| Formula | Space group | Case | Functional | Remark | Result | measured |
|---|---|---|---|---|---|---|
| BeTeO4 | #82 | +3.6% shear strain between [100] and [001] | CHGNet 0.3.0 (machine-learned potential) | - | energy relative to the unstrained cell 0.187 meV/atom; shear stress 0.147 GPa | - |
| Ti2SiGe | #47 | - | PET-MAD-S 1.6 (machine-learned potential) | without LO-TO splitting | highest zone-center phonon frequency 376 cm⁻¹ | - |
| TiZr2O6 | #139 | - | PBEsol | - | formation energy -3.27 eV per atom | - |
| SnSi3C4 | #215 | -0.8% uniaxial strain along [111] | LDA | without LO-TO splitting | highest zone-center phonon frequency 806 cm⁻¹ | - |
| AlSb | - | -0.8% uniaxial strain along [110] | PBE | - | volume 29.9 Å³ per atom | unstrained AlSb (F-43m): volume = 28.86 Å³/atom (diffraction) |
| Zr4Nb2C3N3 | #164 | - | PBEsol | - | lattice constant a 3.213 Å; lattice constant c 15.76 Å; density 7.411 g/cm³; mean distance to the nearest neighbour 2.257 Å; shortest distance from C to its first shell of neighbours 2.214 Å; longest distance from C to its first shell of neighbours 2.284 Å | - |
| monoclinic HfO2 | #14 | -2.25% biaxial strain in the (001) plane | r2SCAN | - | lattice constant a 4.978 Å; lattice constant b 5.043 Å; lattice constant c 5.380 Å; density 10.47 g/cm³; mean distance to the nearest neighbour 2.032 Å; shortest distance from O to its first shell of neighbours 1.997 Å | HfO2 (P21/c): a = 5.117, b = 5.175, c = 5.291 Å (on the paper's own axes); unstrained HfO2 (monoclinic, baddeleyite type, P21/c): density = 10.108 g/cm³ (298 K, X-ray density) |
| SrMn2F8 | I422 | - | r2SCAN | - | largest spin moment on one atom 3.750 μB | - |
| KNbO3 | Pm-3m | - | MACE-MPA-0 (machine-learned potential) | - | shear modulus (Hill average) 101.3 GPa; Young's modulus (Hill average) 250.7 GPa; elastic constant C11 336.6 GPa; elastic constant C12 70.38 GPa; elastic constant C44 84.28 GPa; Poisson's ratio (Hill average) 0.237 | C11 = 255 GPa (cubic, high-temperature cubic phase), C12 = 80 GPa (cubic perovskite), C44 = 90 GPa (cubic, high-temperature cubic phase) |
| α-LiFeO2-type LiInO2 | - | +2.4% biaxial strain in the (001) plane | PBEsol | - | lowest optical phonon at the zone centre (negative if imaginary) 137.3 cm⁻¹; mean electronic relative permittivity 4.529; long-wavelength refractive index (mean over directions) 2.128 | - |
| Mg3ZnO4 | #25 | +0.75% biaxial strain in the (010) plane | HSE06@PBE | - | calculated band gap 3.59 eV | - |
| TiSnSe4 | P-3m1 | +1% biaxial strain in the (0001) plane | LDA | - | volume 22.8 Å³ per atom | - |
| SnGe4Te5 | #8 | -1.2% biaxial strain in the (001) plane | HSE06@PBE | doubtful: the step to a band edge, which was taken from another method's bands, may not hold here | calculated smallest direct gap 0.788 eV | - |
| InGa3Se3S | P3m1 | +2.4% biaxial strain in the (0001) plane, other dimensions held | HSE06@PBE | - | calculated smallest direct gap 1.043 eV | - |
| α-NiS | #194 | started as P63/mmc | PBE | - | density 5.631 g/cm³; mean distance to the nearest neighbour 2.378 Å; lattice constant a 3.451 Å; lattice constant c 5.190 Å; shortest distance from Ni to another atom 2.378 Å | density = 5.5 g/cm³ (NiAs type), a = 3.42, c = 5.3 Å (β, B8) |
| RuCoPd2Si8 | #99 | +1.5% biaxial strain in the (001) plane | PBEsol | - | density of states within about 0.4 eV of the Fermi level 0.296 states/eV per atom; energy relative to the unstrained cell 2.478 meV/atom; mean in-plane stress, positive in tension 1.613 GPa | - |
| RbAgS | P4/nmm | - | PBEsol+D3(BJ) | - | formation energy -0.71 eV per atom | - |
| In6PAs2Sb3 | #8 | - | MACE-MPA-0 (machine-learned potential) | without LO-TO splitting | highest zone-center phonon frequency 249 cm⁻¹ | - |
| InGaN2 | #26 | - | r2SCAN | - | calculated smallest direct gap 0.874 eV | In0.5Ga0.5N (alloy, wurtzite, P63mc): band gap = 1.75 eV (film, 295 K, optical absorption) |
| Sn2AsF | Pmn21 | - | rev-vdW-DF2 | doubtful | hole mass (harmonic mean over directions) 0.438 m_e | - |
| ZnB2ZrO6 | R-3 | - | MACE-MPA-0 (machine-learned potential) | - | volume 10.3 Å³ per atom | - |
| ScSb3Se2Te4 | #160 | - | PBE+D3(BJ) | - | density 6.148 g/cm³; mean distance to the nearest neighbour 2.895 Å; lattice constant a 4.136 Å; lattice constant c 59.00 Å; mean distance from the Sc site to its 6 nearest neighbours 2.848 Å | - |
| Fe2Si | #194 | - | PBEsol | - | formation energy -0.33 eV per atom | Fe2Si (phase not stated): formation enthalpy = -77.9 kJ/mol, or -0.269 eV/atom |
| MoSe2 | - | freestanding sheet, -2.4% uniaxial strain in its plane, at right angles to a shortest lattice vector | PBEsol | - | calculated band gap 1.55 eV | - |